dititanium carbide in Fd-3m, cubic by GGA-PBEsol → electronic density of states near the Fermi level (within about 0.4 eV) 0.527 states/eV per atom
WReS2Se2 in P-6m2, hexagonal by DFT-LDA → V/N 18.5 Å3/atom
MnFeTe2 in P-3m1, trigonal, (0001)-plane biaxial strain: +1% by r2SCAN+rVV10 → electronic density of states near the Fermi level (within about 0.2 eV) 0.334 states/eV per atom, spin polarization near E_F 71.12 %, max. atomic spin moment m_s 3.885 μ_B
LiGaAsCl in I212121, orthorhombic, +2% equibiaxial strain in (010), other strain components zero by PET-MAD-S 1.6+D3(BJ) (machine-learned potential) → frequency of the lowest Γ-point optical mode (negative values denote imaginary frequencies) 64.67 cm^-1
B11 TiCu by MS2 → electronic density of states near the Fermi level (within about 0.2 eV) 0.603 states/eV per atom, average Fermi velocity 3.792 10⁵ m/s
ordered Li3OCl0.5Br0.5 in P4/mmm, tetragonal by r2SCAN+D4 (remark: doubtful) → frequency of the lowest Γ-point optical mode (negative values denote imaginary frequencies) 122.0 cm^-1
cesium hexafluorobismuthate in R-3, rhombohedral by PET-MAD-S 1.6 (machine-learned potential) → V/N 19.0 Å3/atom; vs measured: volume 18.78 Å³/atom (diffraction)
YPbPO in P4/mmm, tetragonal by r²SCAN (remark: doubtful: it includes the strain energy of another functional's geometry) → ΔE_f -1.33 eV atom⁻¹